First-principles data

Formula	Space group	System	Functional	Calculated smallest valence-to-conduction band gap at the same k-point [eV]	experimental value
orthorhombic Mg2Be3S4Se	No. 44	-	HSE	3.597	-
C6Cl4O2	P21/c	+1.5% biaxial strain in the (001) plane	GAM	1.577	-
CS2	Pbcn	at 2 GPa	r²SCAN+D3(BJ)	2.773	-
SbAs3Se6	P21/m	+1.6% uniaxial strain along [100], other dimensions held	r²SCAN+D3(BJ)	0.841	-
monoclinic ZrTi3Ni4In2Sb2	No. 5	-	r²SCAN0	1.274	-
Al6PAs2Sb3	Cm	-	GW (G0W0 from r²SCAN)	1.592	-
C5H12Cl2N4OZn	P-1	at 1.5 GPa	rVV10	4.208	-
tetragonal InAlSe2	No. 122	under 2 GPa pressure	PBEsol0	2.683	-
orthorhombic ScNbO4 (scandium niobate)	No. 65	+1.6% axial strain along [100] at fixed cross-section	evGW0@r²SCAN	3.874	unstrained ScNbO4 (monoclinic wolframite-type, P2/c): band gap 4.8 eV (powder, UV-vis diffuse reflectance)
InS	P63/mmc	at 8 GPa	r²SCAN+D3(BJ)	1.706	InS (orthorhombic, Pnnm) at ambient pressure: smallest direct gap 2.58 eV (single crystal, 10 K, optical absorption)
C4H10N2O4	Pccn	-1% biaxial strain in the (010) plane	HISS	7.957	-
orthorhombic Hf2SnGeO8	No. 65	-	SG4	1.966	-